Simulation summary

Pt6PdCoGe4 in Pm by optPBE-vdW -> cell volume per atom 15.7 Å³/atom
Au2Se in Cmcm by r²SCAN -> cell volume per atom 23.7 Å³/atom
PdNiLi2Cs2Se4 in Pmm2 by HSE06 -> cell volume per atom 30.2 Å³/atom
cesium silver bismuth bromide in Fm-3m, at 4.5 GPa by LDA -> cell volume per atom 30.0 Å³/atom
AlSb in R-3m, at 2 GPa by TPSS -> cell volume per atom 21.8 Å³/atom; vs measured: AlSb (F-43m) at ambient pressure: volume = 28.86 Å³/atom (diffraction)
NS2 in P-1, at 4.5 GPa by PET-OMat-S+D3(BJ) (machine-learned potential) -> cell volume per atom 14.8 Å³/atom
SnCr2NiO6 in R3 by PBEsol -> cell volume per atom 10.2 Å³/atom
TiCu2SeTe2 in Cmc2_1, uniaxial [010] strain of -0.5% by PET-OMat-S (machine-learned potential) -> cell volume per atom 21.3 Å³/atom
Ni7PdPtMn3 in Pmmm by SevenNet-l3i5 (machine-learned potential) -> cell volume per atom 12.2 Å³/atom
CrHfN in P4/nmm, uniaxial [001] strain of +1% by r²SCAN -> cell volume per atom 11.9 Å³/atom
Fe3Y in R-3m by r²SCAN -> cell volume per atom 15.7 Å³/atom
ZnAgGd2 in P4/mmm, -1% (001) biaxial strain by r²SCAN -> cell volume per atom 23.4 Å³/atom
V2PdAsTe in P2_1/m by SG4 -> cell volume per atom 17.4 Å³/atom
BiLaS in P4/nmm, -0.8% (001) biaxial strain by PET-OMat-S (machine-learned potential) -> cell volume per atom 27.8 Å³/atom
Al2FeSr in Cmcm by PBEsol (remark: not the ground state) -> cell volume per atom 20.5 Å³/atom
PtNiGe4 in P2_12_12 by optB88-vdW -> cell volume per atom 17.5 Å³/atom
C14H8S2 in P2_1/c by r2SCAN+D4 -> cell volume per atom 10.9 Å³/atom; vs measured: volume = 11.02 Å³/atom (123 K, diffraction)
ZrSnO3 in P4mm, uniaxial [110] strain of +0.5% by MACE-MPA-0+D3(BJ) (machine-learned potential) -> cell volume per atom 14.9 Å³/atom
AlNi2Nb in P4/mmm by PET-OMat-S (machine-learned potential) -> cell volume per atom 13.2 Å³/atom
Sn2LaKO6 in P4/mmm, uniaxial [100] strain of -1.2% by vdW-DF-cx -> cell volume per atom 13.8 Å³/atom
NiRuWSi3 in R3m by PBEsol -> cell volume per atom 14.6 Å³/atom
PdCu4Ni2 in P-1 by EAM (force field) -> cell volume per atom 12.1 Å³/atom
Ga3BN3P in Cm by BEEF-vdW -> cell volume per atom 12.3 Å³/atom
SnInZnN3 in Cc by PBEsol -> cell volume per atom 14.1 Å³/atom
ZnSnPb2Se4 in P4/mmm by PBEsol -> cell volume per atom 25.8 Å³/atom
Pd8Zr in I4/mmm by PBEsol -> cell volume per atom 15.0 Å³/atom
PtMo3S7Te in Pm, uniaxial [100] strain of +2.4% by r2SCAN+D3(BJ) -> cell volume per atom 20.1 Å³/atom
PrRbSe2 in R-3m, at 1 GPa by PBEsol -> cell volume per atom 30.7 Å³/atom; vs measured: PrRbSe2 (R-3m) at ambient pressure: volume = 32.34 Å³/atom (153 K, diffraction)
ordered YGa2Sc0.5Al0.5N4 in Amm2, uniaxial [001] strain of -2% by HSE06 -> cell volume per atom 13.0 Å³/atom
RhPtAgAl in F-43m by PET-MAD-S 1.6 (machine-learned potential) -> cell volume per atom 15.1 Å³/atom
C16H24Cl2N2O4 in P-1, -2% (001) biaxial strain by HSE06+D3 -> cell volume per atom 8.5 Å³/atom; vs measured: unstrained C16H24Cl2N2O4 (P-1): volume = 8.71 Å³/atom (100 K, diffraction)
PbCd2ZnSe4 in Cm, +0.8% biaxial strain in the (010) plane by MACE-MPA-0 (machine-learned potential) -> cell volume per atom 30.6 Å³/atom